DFT results

With HSE06, we obtain for Lu(OH)Cl2 (C2/m) a calculated smallest direct band-gap energy E_g,dir of 6.84 eV. With HSE06, we obtain for Ba2NCl (R-3m) a calculated smallest direct band-gap energy E_g,dir of 1.89 eV. With r2SCAN+rVV10, we obtain for ZnMnO2(OH)2 (Pm) a calculated smallest direct band-gap energy E_g,dir of 1.22 eV. When BPS4 (alloy, Ibam) is measured, the band gap is 3.3 eV (UV-vis-NIR spectroscopy). Calculations on boron thiophosphate (BPS4) (I-4) with HSE06 yield a calculated smallest direct band-gap energy E_g,dir of 3.40 eV. With HSE06, we obtain for CoAsS3 (Pnma) a calculated smallest direct band-gap energy E_g,dir of 1.67 eV. With HSE06, we obtain for NaLi2N (R-3m) a calculated smallest direct band-gap energy E_g,dir of 0.50 eV. Calculations on Na2AgSb (P63/mmc) with HSE06 yield a calculated smallest direct band-gap energy E_g,dir of 0.46 eV. With HSE06+D3, we obtain for Li2Hg2S3 (I213) a calculated smallest direct band-gap energy E_g,dir of 2.25 eV, a crystallographic density D_x of 5.03 g/cm3 and an energy above the convex hull of competing phases of 145 meV per atom. Calculations on PdRuF7 (P21) with r2SCAN+rVV10 yield a calculated smallest direct band-gap energy E_g,dir of 0.62 eV. Calculations on thallium metaphosphate (TlPO3) (P-31c) with HSE06 yield a calculated smallest direct band-gap energy E_g,dir of 4.25 eV. In the lab, BaTiS3 (quasi-1D hexagonal, P63cm) shows a band gap of 0.28 eV (optical absorption). Calculations on barium titanium sulfide (BaTiS3) (Pm-3m) with HSE06 yield a calculated smallest direct band-gap energy E_g,dir of 0.69 eV. Calculations on Ca4Bi2O (I4/mmm) with r2SCAN+rVV10 yield a calculated smallest direct band-gap energy E_g,dir of 1.45 eV. Calculations on MgFe2SiO6 (P-1) with PBE yield a calculated smallest direct band-gap energy E_g,dir of 1.12 eV. With HSEsol, we obtain for CsLuSiS4 (C2/m) a calculated smallest direct band-gap energy E_g,dir of 3.56 eV, a crystallographic density D_x of 3.98 g/cm3 and an energy above the convex hull of competing phases of 47 meV per atom. With r2SCAN+rVV10, we obtain for BiB3S4Cl (P-1) a calculated smallest direct band-gap energy E_g,dir of 0.92 eV. With r2SCAN0, we obtain for MgSiF6 (R-3) a calculated smallest direct band-gap energy E_g,dir of 11.90 eV, a crystallographic density D_x of 3.10 g/cm3 and an energy above the convex hull of competing phases of -72 meV per atom.